First-principles data

- TmLi2In [Fm-3m, #225], in the unit cell of TmAu2In: GGA-PBEsol θ_D^el 241.6 K
- Zr2Se3S3, free-standing 2D crystal: MACE-MPA-0 (machine-learned potential) (remark: without LO-TO splitting) highest-frequency Γ mode without LO–TO splitting 487 cm^-1
- MgZnO2 [R-3m], -2.4% uniaxial strain along [1-100], other dimensions held: mBJ calculated lowest direct band-gap energy E_dir 4.938 eV; vs experimental value: MgZnO2 (alloy, P63mc): band gap = 4.5 eV (film)
- GdYN2 [P-6m2, #187]: AM05+U (remark: doubtful: the gap is so narrow that the bands may be inverted) electron effective mass m* 0.23 mₑ